Zr<sub>2</sub>TeO<sub>6</sub> in C2/c, No. 15, (001) surface plane / r²SCAN+rVV10 / surface energy 0.6 J m-2
NaCuSe in P63/mmc / HSE / calculated minimum direct band gap 1.15 eV
Y2PaPO4 in R-3m / r²SCAN / formation energy from the elements -3.5 eV per atom
(AlN)_3(GaN)_1(AlN)_2(GaN)_1(AlN)_1 stack between GaN and Ti (ε = −2.4%, In in channel layer 2) / our DFT code (PBE) (remark: planes in order from the GaN) / sheet density 13.5 10¹²/cm² / mean value of the barrier height 1.46 eV / 2DEG depth 3.81 Å
MgAl<sub>3</sub>C<sub>3</sub> in P6<sub>3</sub>/mmc, No. 194, (10-12) surface plane / r²SCAN / surface energy 1.5 J m-2
ZnSc<sub>2</sub>Ga<sub>2</sub>O<sub>7</sub> in R3m, No. 160 / TASK / calculated band-gap energy 3.9 eV
anatase-type SnO2 in I41/amd / HSE / calculated band-gap energy 3.4 eV [measured: SnO2 (rutile, P42/mnm): band gap = 3.8 eV (powder, UV-vis-NIR diffuse reflectance)]
Al2O3: α-Al2O3 with 2 C, 1 O and 1 Si added, and 3 Al removed, in charge state +1, structure 89a0e3 / r²SCAN / ΔE vs. initial structure -0.17 eV
GaP with 1×10¹⁴ cm⁻³ Mg at +0.6% strain / VASP (PBEsol) / impurity binding energy 42.7 meV / root-mean-square radius 2.61 nm / freeze-out temperature 61.1 K
HfO2: monoclinic HfO2 with 1 O and 1 H added, in charge state +1, structure 36fac0 / our DFT code (PBEsol) / ΔE vs. initial structure 0.00 eV
bismuth zinc titanate in I4mm, No. 107 / r²SCAN+rVV10 / mass density 7.96 g/cc / formation energy ΔE<sub>cp</sub> relative to the most competing phases 49 meV/atom / cohesive energy 4.88 eV per atom
K2B3ON3 in P321 / r²SCAN+rVV10 / mass density 2.13 g/cc / cohesive energy 5.51 eV per atom